Simulation summary

compound & space group & case & experimental value & functional & remark & theoretical band gap [eV] \\
\hline
Sb2S3 & R-3m & biaxial ε∥ = +1.5%, (0001) plane & unstrained Sb2S3 (stibnite, Pnma): band gap = 1.72 eV & HSE06 & - & 0.51 \\
Pb2BiTaO6 & Amm2 & - & - & HSE06@PBE & - & 2.37 \\
Fe3Ga & Pm-3m & on the lattice of Fe3Si & - & PBEsol & - & 0.00 \\
Hf2ZrTiO8 & Pmm2 & - & - & GW (G0W0 from PBE) & - & 3.98 \\
HfSe2 & - & nanosheet, biaxial strain ε∥ = +4% & - & PBE & - & 1.12 \\
3R-CuAlO2 & - & - & - & GW (G0W0 from PBE) & - & 3.16 \\
ordered AlAs0.5Sb0.5 & R3m & +2% (11-20) biaxial strain, out-of-plane dimension fixed & - & PBE & doubtful: the gap is so narrow that the bands may be crossed or inverted & 0.13 \\
MgSn3Se4 & Pmmm & under 4.5 GPa & - & revTPSS & - & 0.00 \\
CuMnSb & I-4m2 & biaxial ε∥ = +1.5%, (110) plane & unstrained CuMnSb (F-43m): band gap = 0 eV (a metal, no gap) & PBEsol & - & 0.00 \\
Hf3S4Se2 & - & nanosheet, uniaxial strain of +0.5% in the sheet plane, transverse to the shortest primitive vector & - & GLLB-SC & - & 1.90 \\
ordered Ge0.625Si0.375 & Cm & under uniaxial strain of -1% in the [010] direction & - & PBE & doubtful: the gap is so narrow that the bands may be crossed or inverted & 0.02 \\
ordered Sn0.5Ge0.5Se & - & nanosheet & - & PBE0@PBE & - & 1.87 \\
cubic PbF2 & - & - & band gap = 5.0 eV (CaF2 type, approximate) & GW (G0W0 from PBE) & - & 6.18 \\
wurtzite CdSe & P63mc & +2.25% shear strain between [11-20] and [1-100] & unstrained CdSe (P63mc): band gap = 1.7 eV (300 K) & HSEsol & - & 1.56 \\
Ba4Nb2O9 & P-3m1 & - & - & PBE & - & 3.03 \\
GeSi2 & I-4m2 & under uniaxial strain of -2% in the [001] direction & - & HSE06@PBE & - & 0.81 \\
GeSi5C6 & P3m1 & - & - & PBE & - & 1.74 \\
Pt2Ni2SiGe3 & Pm & biaxial ε∥ = +1.5%, (001) plane & - & PBE & - & 0.00 \\
Nb2WMoS6Se2 & - & sheet, +1.5% biaxial strain in its plane & - & LDA & - & 0.00 \\
K2ReCl3Br3 & R3m & +4.5% shear strain between [0001] and [1-100] & - & HSE06@PBE & - & 2.57 \\
cubic perovskite CaHfO3 & Pm-3m & - & - & HSEsol & - & 5.18 \\
CoSbS & P213 & - & CoSbS (pararammelsbergite type, Pbca): band gap = 0.5 eV (thermal gap, from data above 600 K, resistivity vs temperature) & PBE0 & doubtful: the step to a band edge, which was taken from another method's bands, may not hold here & 2.14 \\
Ti3NbN4 & P4/mmm & +2.4% uniaxial strain along [110] & - & r2SCAN & - & 0.00 \\
rock-salt CsF & Fm-3m & +3% biaxial strain in the (001) plane & unstrained CsF (Fm-3m): band gap = 10.0 eV & HSE06@PBE & - & 7.25 \\
SrSi6N8 & Imm2 & - & band gap = 3.6 eV (powder, diffuse reflectance edge) & PBE0@PBE & - & 5.18 \\
MgCd2Hg3Se6 & P3m1 & - & - & HSE06 & - & 0.67 \\
ordered AlSe0.75S0.25 & P3m1 & - & - & PBE0 & - & 2.59 \\
Ga3TeS2 & - & nanosheet & - & HSE06@PBE & - & 2.39 \\
B20 MnSi & P213 & biaxial ε∥ = +1%, (001) plane & unstrained MnSi (P213): band gap = 0 eV (a metal, no gap) & PW91 & - & 0.00 \\
PbBi & P-6m2 & - & - & PBEsol & - & 0.00 \\
HfTiSiGeO8 & I-4m2 & - & - & PBEsol & - & 2.72 \\
ordered Mg0.5Zn0.5O & P4/mmm & biaxial ε∥ = +3%, (001) plane & Mg0.5Zn0.5O (alloy, P63mc): band gap = 4.5 eV (film) & GW (G0W0 from PBE) & - & 2.53 \\